Computed values

Compound  Space group  Method  Bulk modulus [GPa]  expt.
RuSb₂S  P2₁/c, #14  r2SCAN  83  -
Cu₃GeS₄  I4̄2m, #121  r2SCAN+rVV10  91  -
VNi₄O₅  I4/m, #87  r2SCAN+U  206  -
BiY₃CaSe₃  Pm3̄m, #221  r2SCAN+rVV10  69  -
ZnHgCuAgBr₆  P222₁, #17  r2SCAN+rVV10  19  -
BaRbSb  Pnma, #62  r2SCAN  18  -
VCuCs₂O₅  P2₁/m, #11  r2SCAN+U  26  -
GdNbO4  C2/c  r2SCAN  144  bulk modulus = 164 GPa (powder, high-pressure X-ray diffraction)
Ta₄Cu₂O₁₁  R3̄c, #167  r2SCAN+U  170  -
Al2B5  C2/m  r2SCAN  190  -
NbTiO₃N  P2₁, #4  r2SCAN  220  -
MgSi₂P₂Cl₂  R3̄m, #166  r2SCAN+rVV10  34  -